Calculated properties

## hcp Y, at a pressure of 8 GPa
RPBE results
density of states N(E) averaged over approximately EF ± 0.2 eV: 1.813 states/eV per atom
Fermi velocity averaged over the Fermi surface: 2.686 10⁵ m/s
intraband plasma frequency ωp (isotropic average): 4.678 eV
basal-plane Drude plasma energy ħω_p: 3.982 eV
Drude plasma frequency for light polarized along c: 5.826 eV
⟨ρλ⟩ (orientational average): 8.543 10⁻¹⁶ Ω m²

## Al2B2N3Sb (P3m1, trigonal), at a pressure of 10 GPa
r²SCAN results
density of states N(E) averaged over approximately EF ± 0.2 eV: 0.159 states/eV per atom

## ScTaGe4 (F222), +1.6% uniaxial strain along [100]
r²SCAN results
density of states N(E) averaged over approximately EF ± 0.2 eV: 0.324 states/eV per atom

## InGaPSb (R3m)
SCAN results
density of states N(E) averaged over approximately EF ± 0.2 eV: 0.138 states/eV per atom

## C11b Cr2Al (I4/mmm, tetragonal)
optB88-vdW results
density of states N(E) averaged over approximately EF ± 0.2 eV: 0.840 states/eV per atom
Fermi velocity averaged over the Fermi surface: 2.750 10⁵ m/s

## VMnNiSn (F-43m, cubic), at a pressure of 16 GPa
LDA (VWN) results
density of states N(E) averaged over approximately EF ± 0.2 eV: 1.555 states/eV per atom
Fermi velocity averaged over the Fermi surface: 1.793 10⁵ m/s
largest single-site spin moment (m_max): 0.000 μB

## D022 TaGa3
MS2 results
density of states N(E) averaged over approximately EF ± 0.2 eV: 0.187 states/eV per atom

## BaCu3Ga4 (P4/mmm, tetragonal), +1.5% biaxial strain parallel to (001)
r²SCAN results
density of states N(E) averaged over approximately EF ± 0.2 eV: 0.422 states/eV per atom

## Nb
optB88-vdW results
density of states N(E) averaged over approximately EF ± 0.2 eV: 1.582 states/eV per atom
Fermi velocity averaged over the Fermi surface: 5.445 10⁵ m/s

## InSb (Pmmn, orthorhombic), under uniaxial strain of -2.25% in the [100] direction
PBEsol+D3 results
density of states N(E) averaged over approximately EF ± 0.2 eV: 0.417 states/eV per atom

## Pt2Si3 (P63/mmc, hexagonal), under uniaxial strain of +1% in the [1-100] direction
GGA-PBE results
density of states N(E) averaged over approximately EF ± 0.2 eV: 0.307 states/eV per atom
energy difference ΔE with respect to the unstrained lattice: 0.322 meV atom⁻¹
uniaxial normal stress (compression negative): 0.728 GPa

## LaHg2 (P6/mmm, hexagonal), -3% biaxial strain parallel to (0001)
GGA-PBE results
density of states N(E) averaged over approximately EF ± 0.2 eV: 0.878 states/eV per atom
Fermi velocity averaged over the Fermi surface: 4.210 10⁵ m/s
energy difference ΔE with respect to the unstrained lattice: 18.87 meV atom⁻¹
average in-plane normal stress (+ tensile, − compressive): -3.765 GPa

## Pt
SCAN results
density of states N(E) averaged over approximately EF ± 0.2 eV: 1.628 states/eV per atom
Fermi velocity averaged over the Fermi surface: 4.743 10⁵ m/s
isotropic shear modulus μ (Hill approximation): 37.72 GPa
aggregate Young's modulus Y (VRH): 108.5 GPa
C11: 346.8 GPa
C12: 268.8 GPa
experiment: shear modulus = 62 GPa, Young's modulus = 171 GPa (fcc, 293 K, static), C11 = 346.7 GPa (cubic, single crystal), C12 = 250.7 GPa (single crystal, 300 K)

## Pd (Im-3m, cubic)
r²SCAN results
density of states N(E) averaged over approximately EF ± 0.2 eV: 1.233 states/eV per atom
Fermi velocity averaged over the Fermi surface: 4.923 10⁵ m/s
ΔE vs. HCP: 1.52 meV atom⁻¹

## CoB (Pnma, orthorhombic), at a pressure of 5 GPa
GGA-PBEsol results
remark: doubtful
density of states N(E) averaged over approximately EF ± 0.2 eV: 0.181 states/eV per atom

## Hf3CrC2N2 (P4mm, tetragonal)
GGA-PBE results
density of states N(E) averaged over approximately EF ± 0.2 eV: 0.236 states/eV per atom
spin polarization near EF: 19.58 %
largest single-site spin moment (m_max): 2.699 μB

## LaCu2 (P6/mmm, hexagonal)
WC results
density of states N(E) averaged over approximately EF ± 0.2 eV: 0.603 states/eV per atom
Fermi velocity averaged over the Fermi surface: 5.465 10⁵ m/s

## ReSSe, 2D form
r²SCAN results
density of states N(E) averaged over approximately EF ± 0.2 eV: 0.779 states/eV per atom

## SnPbGe2 (Pmn21), -3% biaxial strain in the (001) plane, other dimensions held
GGA-PBE results
density of states N(E) averaged over approximately EF ± 0.2 eV: 0.101 states/eV per atom
energy difference ΔE with respect to the unstrained lattice: 16.63 meV atom⁻¹
average in-plane normal stress (+ tensile, − compressive): -3.020 GPa

## BiSbSe3 (Immm)
LDA results
density of states N(E) averaged over approximately EF ± 0.2 eV: 0.500 states/eV per atom

## CdPbAsCl (P3m1, trigonal), at a pressure of 3 GPa
LDA results
density of states N(E) averaged over approximately EF ± 0.2 eV: 0.203 states/eV per atom

## Ba2TiTaO6 (P4/mmm, tetragonal), under uniaxial strain of +2.4% in the [001] direction
GGA-PBEsol results
density of states N(E) averaged over approximately EF ± 0.2 eV: 0.227 states/eV per atom
energy difference ΔE with respect to the unstrained lattice: 5.662 meV atom⁻¹
uniaxial normal stress (compression negative): 5.798 GPa

## Ni3Sn2Sb2 (Cm, monoclinic), -2.4% biaxial strain parallel to (001)
GGA-PBE results
density of states N(E) averaged over approximately EF ± 0.2 eV: 0.400 states/eV per atom

## Na2Ga (I4/mcm, tetragonal)
LDA results
density of states N(E) averaged over approximately EF ± 0.2 eV: 0.380 states/eV per atom

## hexagonal close-packed Ni, -1.5% biaxial strain parallel to (0001)
GGA-PBEsol results
density of states N(E) averaged over approximately EF ± 0.2 eV: 1.880 states/eV per atom
spin polarization near EF: -81.92 %
largest single-site spin moment (m_max): 0.634 μB
energy difference ΔE with respect to the unstrained lattice: 6.721 meV atom⁻¹
average in-plane normal stress (+ tensile, − compressive): -7.195 GPa
experiment: unstrained Ni (Fm-3m): ordered moment = 0.6 μB (for Ni, reduced to saturation at 0 K)

## La2Co2AlAs (P4mm, tetragonal)
LAK results
density of states N(E) averaged over approximately EF ± 0.2 eV: 0.667 states/eV per atom
spin polarization near EF: -44.18 %
largest single-site spin moment (m_max): 1.262 μB

## delta-WN (P-6m2), +1.8% shear strain between [11-20] and [0001]
GGA-PBEsol results
density of states N(E) averaged over approximately EF ± 0.2 eV: 0.496 states/eV per atom
Fermi velocity averaged over the Fermi surface: 7.227 10⁵ m/s
energy difference ΔE with respect to the unstrained lattice: 1.272 meV atom⁻¹
shear stress σs: 2.244 GPa

## CaF2-type CoSi2, under +1.5% shear between [001] and [110]
LDA results
density of states N(E) averaged over approximately EF ± 0.2 eV: 0.335 states/eV per atom
Fermi velocity averaged over the Fermi surface: 7.543 10⁵ m/s
energy difference ΔE with respect to the unstrained lattice: 0.903 meV atom⁻¹
shear stress σs: 1.513 GPa

## AlB2-type ScB2
AM05 results
density of states N(E) averaged over approximately EF ± 0.2 eV: 0.314 states/eV per atom
Fermi velocity averaged over the Fermi surface: 6.029 10⁵ m/s

## ReMn3Zn4 (P4/mmm, tetragonal)
GGA-PBE results
density of states N(E) averaged over approximately EF ± 0.2 eV: 0.538 states/eV per atom
spin polarization near EF: -23.31 %
largest single-site spin moment (m_max): 3.087 μB

## YCI, 2D form, +4.5% in-plane uniaxial strain perpendicular to the shortest lattice vector
r²SCAN results
density of states N(E) averaged over approximately EF ± 0.2 eV: 0.320 states/eV per atom

## NbPF (P-6m2, hexagonal)
LDA results
remark: doubtful
density of states N(E) averaged over approximately EF ± 0.2 eV: 0.436 states/eV per atom